At the PBE level, Se(I) (4-fold site) in Fe2P-type barium iodide (5.56% Se substitution) shows a unit-cell parameter a of 9.251 angstrom, a length of lattice vector c of 5.303 angstrom, an avg. dopant–NN distance (4 neighbors) of 3.264 angstrom and a relative change in mean atomic volume of -0.453 %. At the PBE level, tetragonal ordered Cd0.2Hg0.8S (#119) shows a unit-cell parameter a of 4.239 angstrom, a length of lattice vector c of 29.87 angstrom, a mass per unit volume of 6.651 g/cm³, a mean NN distance of 2.590 angstrom and a separation of the closest pair of atoms of 2.574 angstrom. At the r2SCAN level, Zr(Na) in hexagonal CuNaAs (#194) (1 out of 8) shows a unit-cell parameter a of 4.024 angstrom, a length of lattice vector c of 8.264 angstrom, an avg. dopant–NN distance (12 neighbors) of 2.990 angstrom and a relative change in mean atomic volume of -5.250 %. At the PBE level, perovskite YTiO3 (Pnma) shows a unit-cell parameter a of 5.708 angstrom, a cell length b of 7.679 angstrom, a length of lattice vector c of 5.327 angstrom, a mass per unit volume of 5.256 g/cm³, a mean NN distance of 2.084 angstrom and an avg. distance from Ti to its 6 NNs of 2.048 angstrom. In the lab, it shows a = 5.689, b = 7.609, c = 5.335 Å (293 K, diffraction, on the paper's own axes). According to r2SCAN, hexagonal ordered Sn0.5Ge0.5 (#186) has a unit-cell parameter a of 4.322 angstrom and a length of lattice vector c of 7.117 angstrom. According to PBE, Se(As) (next to 4 Ga) in trigonal AlGa2PAs2 (#156) (1 out of 8) has a unit-cell parameter a of 4.029 angstrom, a length of lattice vector c of 9.831 angstrom, an avg. dopant–NN distance (4 neighbors) of 2.587 angstrom and a relative change in mean atomic volume of 1.568 %. At the PBEsol level, Al(Si) in monoclinic Ge2Si (#12) (12.5% Al substitution) shows a unit-cell parameter a of 13.19 angstrom, a cell length b of 3.968 angstrom, a length of lattice vector c of 5.604 angstrom, an avg. dopant–NN distance (4 neighbors) of 2.450 angstrom and a relative change in mean atomic volume of 0.950 %. At the LDA level, a (111) slab of CoAl3 (thickness: approx. 11 Å) shows a unit-cell parameter a of 5.274 angstrom, a mean NN distance of 2.533 angstrom and a distance between the outermost atomic planes of 8.862 angstrom. At the PBEsol level, W substituting for Ta in ZrTa2C3 (P-3m1) (1 in 8) shows a unit-cell parameter a of 3.183 angstrom, a length of lattice vector c of 7.807 angstrom, an avg. dopant–NN distance (6 neighbors) of 2.212 angstrom and a relative change in mean atomic volume of -0.642 %. According to PBE, SrZrNb2O8 (C2) has a unit-cell parameter a of 7.141 angstrom, a cell length b of 11.20 angstrom, a length of lattice vector c of 5.120 angstrom and a cell angle beta (conventional cell) of 132.0 degrees. At the PBEsol level, hcp silver (#194) shows a unit-cell parameter a of 2.871 angstrom and a length of lattice vector c of 4.679 angstrom. Experiment gives it a = 2.93, c = 4.79 Å (diffraction). At the PBE level, tetragonal Cu6NiPt (#123) shows a unit-cell parameter a of 3.672 angstrom and a length of lattice vector c of 7.262 angstrom. According to PBEsol, P(S) (next to 6 Mo) in hexagonal MoZrCS (#187) (25% P substitution) has a unit-cell parameter a of 3.303 angstrom, a length of lattice vector c of 11.58 angstrom, an avg. dopant–NN distance (6 neighbors) of 2.528 angstrom and a relative change in mean atomic volume of -0.437 %. At the PBEsol level, a (10-10) slab of cadmium selenide (CdSe) (thickness: approx. 11 Å) shows a unit-cell parameter a of 4.296 angstrom, a cell length b of 7.012 angstrom, a mean NN distance of 2.587 angstrom and a distance between the outermost atomic planes of 9.265 angstrom. At the PBE+D3(BJ) level, P(Se) in trigonal HfSeTe (#156) (1 out of 9) shows a unit-cell parameter a of 3.782 angstrom, a length of lattice vector c of 6.366 angstrom, an avg. dopant–NN distance (3 neighbors) of 2.514 angstrom and a relative change in mean atomic volume of -0.620 %. At the PBEsol level, beta-tin silicon (#141) shows a unit-cell parameter a of 4.769 angstrom and a length of lattice vector c of 2.643 angstrom.